## monoclinic CoPdNi₂ (C2/m)
PET-OMat-S (machine-learned potential) results
atomic volume: 12.0 Å3/atom

## rhombohedral ordered Sn₀.₁₂₅Ge₀.₆₂₅Si₀.₂₅ (R3m), -0.75% (0001) biaxial strain
DFT (PBE) results
atomic volume: 24.1 Å3/atom

## Sn5MgO6 (P4mm), +1.6% biaxial strain in the (001) plane
PBE+D3(BJ) results
atomic volume: 17.6 Å3/atom

## NbW2Mo3C6 (P3m1), +3% uniaxial strain along [11-20]
MACE-MPA-0 (machine-learned potential) results
atomic volume: 10.6 Å3/atom

## rhombohedral Al₄HfZrC₅ (R3m)
DFT (PBE) results
atomic volume: 12.0 Å3/atom

## orthorhombic ordered Hf₀.₅Ti₀.₅Si (Pmn2₁), -2.25% (001) biaxial strain
PET-OMAD-S (machine-learned potential) results
atomic volume: 15.1 Å3/atom

## orthorhombic Zr₂GeSiO₈ (Cmm2)
DFT (PBEsol) results
atomic volume: 10.6 Å3/atom

## tetragonal W₂N (I4₁/amd)
DFT (PBEsol) results
atomic volume: 11.9 Å3/atom

## monoclinic PtNi₃Al₄ (Pm)
r²SCAN+rVV10 results
atomic volume: 12.6 Å3/atom

## tetragonal Mn₃Co₃Pt₂ (P4̄m2), [001] axis strained uniaxially by -0.5%
DFT (PBE) results
atomic volume: 13.0 Å3/atom

## orthorhombic NbCrN₂ (Pmm2)
DFT (PBE) results
atomic volume: 9.7 Å3/atom

## Mg6SeTe5 (Cmmm), +0.8% biaxial strain in the (001) plane
DFT (PBEsol) results
atomic volume: 25.2 Å3/atom

## rock-salt HgTe (Fm-3m)
SevenNet-l3i5 (machine-learned potential) results
atomic volume: 29.1 Å3/atom
experiment: HgTe (F-43m): volume 33.70 Å³/atom (diffraction)

## CsCl-type PdAl, under an applied pressure of 20 GPa
MEAM (force field) results
atomic volume: 12.0 Å3/atom

## monoclinic Pt₂Co₂GeSi₃ (Pm), -1.2% (001) biaxial strain
DFT (PBEsol) results
atomic volume: 13.3 Å3/atom

## tetragonal ordered ZnS₀.₆Te₀.₄ (I4/mmm)
PET-OMat-S (machine-learned potential) results
atomic volume: 20.5 Å3/atom

## trigonal CaCuAlSb₂ (P3m1), +1.5% (0001) biaxial strain
DFT (PBEsol) results
atomic volume: 25.7 Å3/atom

## tetragonal Ca₂MgPbGe₂ (P4̄m2)
revPBE results
atomic volume: 29.8 Å3/atom

## B1 CdSe
DFT (PBE) results
atomic volume: 23.7 Å3/atom
experiment: CdSe (P63mc): volume 28.05 Å³/atom (diffraction)

## trigonal InGa₂P₃ (P3m1)
DFT (PBEsol) results
atomic volume: 21.8 Å3/atom

## Sn2CGe (P-4m2)
revPBE results
atomic volume: 23.0 Å3/atom

## rhombohedral Sc₂O₃ (R3m)
SCAN results
atomic volume: 12.3 Å3/atom
experiment: Sc2O3 (Ia-3): volume 11.92 Å³/atom (diffraction)

## TaFe6Si6 (P6/mmm)
PET-OMat-S (machine-learned potential) results
remark: not the ground state
atomic volume: 12.0 Å3/atom

## trigonal ordered Cd₀.₇₅Hg₀.₂₅S (P3m1), [112̄0] axis strained uniaxially by -2%
Stillinger-Weber (force field) results
atomic volume: 24.7 Å3/atom

## orthorhombic ordered SnS₁.₅Se₀.₅ (Pmc2₁), [010] axis strained uniaxially by -1%
PBE+D3(BJ) results
atomic volume: 23.3 Å3/atom

## tetragonal LuMn₄Al₈ (I4/mmm), under an applied pressure of 4 GPa
DFT (PBEsol) results
atomic volume: 13.7 Å3/atom

## tetragonal KCdSb (P4/nmm)
DFT-LDA results
atomic volume: 29.5 Å3/atom

## tetragonal FeCoPt (I4mm)
DFT (PBEsol) results
atomic volume: 12.4 Å3/atom

## monoclinic CrTeO₄F (C2/c)
PBE+U results
atomic volume: 14.7 Å3/atom

## GeSi4C7 (P-6)
PET-MAD-S 1.6+D3(BJ) (machine-learned potential) results
remark: doubtful: it relaxed to a cell whose proportions differ from the given one's by over 8%
atomic volume: 13.8 Å3/atom

## rocksalt ScN (Fm3̄m), under an applied pressure of 10 GPa
DFT (PBEsol) results
atomic volume: 10.7 Å3/atom
experiment: ScN (Fm-3m) at ambient pressure: volume 10.94 Å³/atom (diffraction)

## filled skutterudite LaFe₄P₁₂, [111] axis strained uniaxially by -2.4%
PET-OMAD-S (machine-learned potential) results
atomic volume: 13.5 Å3/atom
experiment: unstrained LaFe4P12 (Im-3): volume 14.13 Å³/atom (diffraction)